First-principles data

* Ta2CrB6 (P6/mmm): r2SCAN+rVV10 formation energy -0.62 eV/atom
* GeSi2H (#164): DFT-HSE06 magnetic moment 0.00 μB per atom
* TaSc2C3 (#71): DFT-r2SCAN formation energy -0.68 eV/atom
* NiSmSi3 (#107): DFT-r2SCAN K0 122 GPa
* Rh5Sr8 (#221): DFT-r2SCAN K0 38 GPa
* PdP2 (#15): DFT-r2SCAN K0 121 GPa
* Ca5CePd6 (Cmmm): DFT-r2SCAN magnetic moment 0.07 μB per atom
* K2WO4 (C2/m), (11-1) surface: r2SCAN+rVV10 surface formation energy 0.37 J m⁻²
* Sc2RhGa8 (P4/mmm): DFT-r2SCAN theoretical VBM–CBM gap 0.00 eV
* Cd2Si2As3P (C2), interstitial Al: r2SCAN, against HSE06's band edges donor level below the CBM 0.48 eV, EA − EV 1.36 eV, deepest defect level measured from the nearest band edge 0.81 eV
* Rh2CaO4 (#62): DFT-r2SCAN shear modulus G 88 GPa, Young's modulus 230 GPa
* MgSi (#11), (013) surface: DFT-r2SCAN surface formation energy 0.66 J m⁻²
* AgCuS (Cmcm): DFT-HSE06 theoretical VBM–CBM gap 1.20 eV [experimental value: AgCuS (room-temperature orthorhombic (beta), Cmc21): band gap 1.25 eV (powder, 300 K, diffuse reflectance)]
* NiVB (#63), (111) surface, spin polarisation off: DFT-r2SCAN surface formation energy 2.83 J m⁻²
* chalcopyrite ZnGeSb2: r2SCAN+rVV10 atomic volume 28.1 Å³/atom
* C6N4 (P21/c): the study of doping limits (r2SCAN+rVV10, against HSE06's band edges) n-type Fermi-level pinning position below the conduction band edge -1.26 eV, p-type doping limit relative to the valence band maximum 0.93 eV
* In4Bi2S9 (#11), (101) surface: r2SCAN+rVV10 surface formation energy 0.40 J m⁻²
* Sn2Li2S3 (#15): r2SCAN+rVV10 atomic volume 21.4 Å³/atom
* clinoenstatite (MgSiO3) (P21/c), interstitial O: r2SCAN, against HSE06's band edges EA − EV 2.67 eV, deepest defect level measured from the nearest band edge 3.22 eV
* Zr6GaC4 (P63/mmc), (0001) surface, slab: large: BEEF-vdW, on RPBE's structures H adsorption energy (BEEF-vdW) -1.26 eV
* Sn3Te4 (#12): DFT-r2SCAN atomic volume 32.9 Å³/atom
* ZnPo (#216): B3LYP magnetic moment 0.00 μB per atom
* PuRu2Si2 (I4/mmm): DFT-r2SCAN magnetic moment 0.00 μB per atom
* Tc2NbTa (#225), (210) surface: DFT-r2SCAN surface formation energy 3.36 J m⁻²
* Co9NdSi4 (#140), (001) surface: DFT-r2SCAN electron work function 3.49 eV
* Bi5Os2O12 (C2/m): DFT-r2SCAN K0 101 GPa
* Sr2SnO4 (P42/ncm): r2SCAN+rVV10 atomic volume 14.7 Å³/atom
* Ba2ZnP2O8 (#14), (010) surface: DFT-r2SCAN surface formation energy 0.50 J m⁻²
* Nd4O4S3 (Amm2): r2SCAN+rVV10 electron density-of-states effective mass 0.84 m0, m*_DOS,h 1.65 m0, smallest vertical gap to the next band up among states near the conduction band edge 0.88 eV, m*e along the lightest axis 0.18 m0, maximum directional electron effective mass 2.98 m0, energy separation between the CBM and the opposite-spin conduction band edge 0.00 eV
* CaTi5O11 (Pnma): r2SCAN+U crystal density 3.73 g/cm³, energy relative to competing phases 3 meV/atom
* IrO2 (P42/mnm), (110) surface: DFT-r2SCAN surface formation energy 1.78 J m⁻²
* 1T-PtSe2: optB88-vdW atomic volume 21.4 Å³/atom [experimental value: volume 20.18 Å³/atom (diffraction)]